C14 CaMg2 by r2SCAN-L → cell volume per atom 27 Å3/atom [lab value: volume 28.62 Å³/atom (diffraction)]
thio-LISICON Li4GeS4, on the r2SCAN structure by G0W0@r2SCAN → computed band-gap energy 4.6 eV [lab value: band gap 4.13 eV (orthorhombic)]
alpha-Li3N by HSEsol → formation energy per atom -0.4 eV/atom [lab value: formation enthalpy -164.56 kJ/mol (298 K)]
monoclinic WO2 [P21/c] by optB88-vdW → spin moment per W atom 0.00 μ_B